First-principles data

At the DFT (PBE) level, a sheet of Pb2SSe (remark: doubtful) shows an ionization potential (IP) of 4.42 eV.
According to optB88-vdW, Cu₂MgSiS₄ (P3̄m1, #164) has a N(E) within ~0.2 eV of EF of 0.432 states/eV per atom.
At the EAM (force field) level, NiAgPt₂ (P4/mmm, #123) shows a minimum optical phonon frequency ω_min at the Γ point (imaginary modes negative) of 110.8 cm-1.
At the MACE-MPA-0 (machine-learned potential) level, AlIn₅As₆ (Cm, #8) (-2% uniaxial deformation along [010]) shows a total energy per atom referenced to zero strain of 2.306 meV/atom and a uniaxial tensile stress (negative in compression) of -1.302 GPa.
According to SCAN, MnGa₄ (Im3̄m, #229) has a magnetization M of 0.00 Bohr magnetons per atom.
According to PET-OMAD-S (machine-learned potential), Cd₅PbSe₆ (P3̄m1, #164) (remark: without LO-TO splitting) has an ω_max(Γ) of 157 cm-1.
At the HSEsol level, a 2D sheet of TiSe₂ shows a calculated bandgap energy of 1.29 eV.
At the DFT (PBE) level, BiRuFe₂O₆ (R3, #146) ((0001)-plane biaxial strain: +3%, cell clamped out of plane) shows a N(E) within ~0.2 eV of EF of 0.518 states/eV per atom, a spin polarization near the Fermi level of -56.89 % and a max. atomic spin moment ms of 3.650 μB.
At the DFT (PBE) level, A7 Sb shows a volume per atom of 32.7 Å³/atom. Experimentally, it has a volume of 29.99 Å³/atom (78 K, diffraction).
According to SevenNet-0 (machine-learned potential), Cr₃Hf₂ZrN₆ (Amm2, #38) (at a pressure of 4 GPa) has a volume per atom of 10.3 Å³/atom.
At the DFT (PBEsol) level, BaZnF₄ (Cmc2₁, #36) (-0.5% uniaxial deformation along [100]) (remark: without LO-TO splitting) shows an ω_max(Γ) of 463 cm-1.
At the DFT (PBE) level, cinnabar HgTe (P3₁21, #152) (remark: doubtful) shows a unit-cell parameter a of 4.740 angstrom.
At the DFT (PBEsol) level, ordered CdS₀.₅Te₀.₅ (Cm, #8) (+1% biaxial strain parallel to (010)) shows a volume per atom of 29.5 Å³/atom.
According to DFT (PBEsol), ordered W₀.₇₅Mo₀.₂₅ (P2/m, #10) has a unit-cell parameter a of 2.735 angstrom, a b of 4.443 angstrom, a cell parameter along the c axis of 5.218 angstrom, a density of 17.22 g/cm^3, a mean nearest-neighbour (NN) spacing of 2.723 angstrom and a β angle of the conventional unit cell of 100.1 °.
According to DFT (PBE), Sr₃Ru₂O₇ (I4/mmm, #139) (uniaxially strained by -2.25% along [110], zero transverse strain) has a mean nearest-neighbour (NN) spacing of 2.120 angstrom, a minimum distance from Sr to its nearest neighbors of 2.440 angstrom and a longest Sr bond length in the first coordination shell of 2.818 angstrom.
At the rigid-ion Morse (force field) level, Ba₃ZrTi₂O₉ (Cmm2, #35) (-0.8% biaxial strain parallel to (100)) (remark: doubtful) shows a total energy per atom referenced to zero strain of 1.913 meV/atom and an average in-plane stress (σxx + σyy)/2 (tensile > 0) of -2.877 GPa.
According to PBE+U, Fe₆InO₈ (Fm3̄m, #225) has a volume per atom of 14.6 Å³/atom.
At the WC level, ordered Mg₀.₅Zn₀.₅Se (Pmn2₁, #31) shows a volume per atom of 24.8 Å³/atom.
According to DFT (PBE), Mg₂Cd₃SeTe₄ (Cm, #8) has a hole effective mass mh* harmonically averaged over directions of 0.510 m_e.
At the r2SCAN meta-GGA level, HfTa₂ZrSi₄ (Pmm2, #25) (+3% biaxial strain parallel to (001)) shows a calculated bandgap energy of 0.00 eV.
According to DFT (PBE), CaMn₂Sb₂ (P3̄m1, #164) (at a pressure of 4 GPa) has a unit-cell parameter a of 4.335 angstrom, a cell parameter along the c axis of 7.285 angstrom, a density of 5.510 g/cm^3, a mean nearest-neighbour (NN) spacing of 2.704 angstrom, a minimum distance from Mn to its nearest neighbors of 2.601 angstrom and a longest Mn bond length in the first coordination shell of 2.982 angstrom. Experimentally, CaMn2Sb2 (P-3m1) at ambient pressure has a = 4.536, c = 7.493 Å (single crystal, single-crystal XRD).
According to DFT (PBE), Cr₂WMoN₄ (P3m1, #156) ((0001)-plane biaxial strain: +2.4%, cell clamped out of plane) has a N(E) within ~0.4 eV of EF of 0.659 states/eV per atom, a total energy per atom referenced to zero strain of 23.68 meV/atom and an average in-plane stress (σxx + σyy)/2 (tensile > 0) of 16.97 GPa.
At the LAK level, Cr₃Si (Pm3̄n, #223) shows a N(E) within ~0.2 eV of EF of 0.660 states/eV per atom.
According to DFT-LDA, Fe₂CoNi (Pmmm, #47) (-0.5% uniaxial deformation along [010]) has a N(E) within ~0.2 eV of EF of 1.612 states/eV per atom, an average band velocity magnitude at EF of 1.987 10⁵ m/s, a spin polarization near the Fermi level of 36.13 % and a max. atomic spin moment ms of 1.718 μB.